r²SCAN predicts that CaZrPd₂ [P4/mmm] has an atomic volume of 20.6 Å³/atom. r²SCAN predicts that Mg₃Rh [P6₃/mmc] has an atomic volume of 18.6 Å³/atom. In experiments on Mg3Rh (P63cm), the volume is 18.62 Å³/atom (diffraction). r²SCAN predicts that Sc3Ag2Al2 [Cmmm] has an atomic volume of 19.3 Å³/atom. r²SCAN predicts that Pd9Cu2Zn [P4/mmm] has an atomic volume of 14.3 Å³/atom. r²SCAN predicts that SrRuIrP2 [I-4m2] has an atomic volume of 18.7 Å³/atom. r²SCAN predicts that Li₂CuNbS₄ [Pmn2₁] has an atomic volume of 20.6 Å³/atom. r2SCAN+rVV10 gives ZnC4N2H4I2 [P21/m] an atomic volume of 16.4 Å³/atom. In experiments on it, the volume is 16.81 Å³/atom (170 K, diffraction). r2SCAN+U+rVV10 predicts that FeOF [Pmmn] has an atomic volume of 11.0 Å³/atom. r²SCAN predicts that Pt₃Al₇ [Im3̄m] has an atomic volume of 16.7 Å³/atom. r2SCAN+U gives MnOF [Imma] an atomic volume of 12.5 Å³/atom. r²SCAN gives LiPa₃U₃S₈ [R3̄m] an atomic volume of 22.7 Å³/atom. r²SCAN gives full-Heusler Co₂TiSi an atomic volume of 11.7 Å³/atom. r²SCAN predicts that Zr3VFe8 [R3m] has an atomic volume of 14.4 Å³/atom. r²SCAN gives Ba₂₈Al₁₁ [Imm2] an atomic volume of 45.2 Å³/atom. r2SCAN+rVV10 predicts that RbSnSeS₂ [P1̄] has an atomic volume of 28.9 Å³/atom. r2SCAN+rVV10 gives Rb₃Pb₂CeS₆ [C2/m] an atomic volume of 28.8 Å³/atom. r2SCAN+rVV10 gives (O₂)Bi₂F₆ [Cmce] an atomic volume of 15.1 Å³/atom. r²SCAN gives ScRu₄Sn₆ [I4̄2m] an atomic volume of 20.7 Å³/atom. r2SCAN+U gives KNiInF₆ [P3̄1c] an atomic volume of 16.2 Å³/atom. r2SCAN+rVV10 predicts that Cs₄AuSF [I4mm] has an atomic volume of 38.2 Å³/atom. r²SCAN gives Mg₃CuZn₂ [Cmcm] an atomic volume of 17.2 Å³/atom. r²SCAN predicts that HfNi₂B₄ [Immm] has an atomic volume of 8.9 Å³/atom. r2SCAN+rVV10 gives Ca₄La₂Bi₃O₂ [I4/mmm] an atomic volume of 26.7 Å³/atom. r2SCAN+U gives Sr₃Ti₂O₆ [Immm] an atomic volume of 14.1 Å³/atom.